{"formula": "Ta4Nb2N3", "sg": "Cm", "xc": "PET-OMat-S (machine-learned potential)", "lowest Γ-point phonon frequency excluding acoustic modes (imaginary reported as negative) [1/cm]": 109.6}
{"formula": "BaAlSn", "sg": "P-6m2", "case": "fixed BaAlGe cell", "xc": "DFT (PBEsol)", "remark": "without LO-TO splitting", "highest-frequency Γ mode without LO–TO splitting [1/cm]": 401}
{"formula": "SiSn", "sg": "Imm2", "case": "-1.2% isotropic strain within the (001) plane", "xc": "PW91", "computed band gap Eg [eV]": 0.0}
{"formula": "TaSb2VO10", "sg": "Amm2", "case": "+1.5% isotropic strain within the (010) plane", "xc": "DFT (PBEsol)", "remark": "doubtful: the differences between the cells may be largely numerical noise or rounding", "electron effective mass [m₀]": 0.46}
{"formula": "2H-WS2", "expt.": "volume 17.68 Å³/atom (diffraction)", "xc": "optB86b-vdW", "volume [Å³ per atom]": 18}
{"formula": "NaBaCeAsO6", "sg": "F-43m", "case": "-3% isotropic strain within the (001) plane", "xc": "DFT (PBEsol)", "lowest Γ-point phonon frequency excluding acoustic modes (imaginary reported as negative) [1/cm]": -114.2, "relative permittivity εr (electronic contribution, averaged over directions)": 4.944, "n_avg (long-wavelength limit, mean over directions)": 2.223}
{"formula": "CLYC (Cs2LiYCl6)", "case": "-1% isotropic strain within the (110) plane", "expt.": "unstrained Cs2LiYCl6 (Fm-3m): band gap 7.5 eV (estimate from optical spectroscopy)", "xc": "HSE06@PBE", "computed min. direct gap [eV]": 6.522}
{"formula": "γ-TiCu", "sg": "P4/nmm", "case": "-0.5% isotropic strain within the (100) plane", "expt.": "unstrained TiCu (amorphous): density 6.25 g/cm³; unstrained TiCu (γ, B11, P4/nmm): a = 3.107, c = 5.919 Å", "xc": "DFT (PBEsol)", "c [Å]": 5.814, "ρ_calc [g/cm³]": 6.693, "average nearest-neighbour interatomic distance [Å]": 2.567, "shortest Ti–neighbor distance in the first coordination shell [Å]": 2.605, "largest Ti–ligand distance in the first coordination shell [Å]": 3.108, "out-of-plane strain ε⊥ for the (100) orientation [%]": 0.626}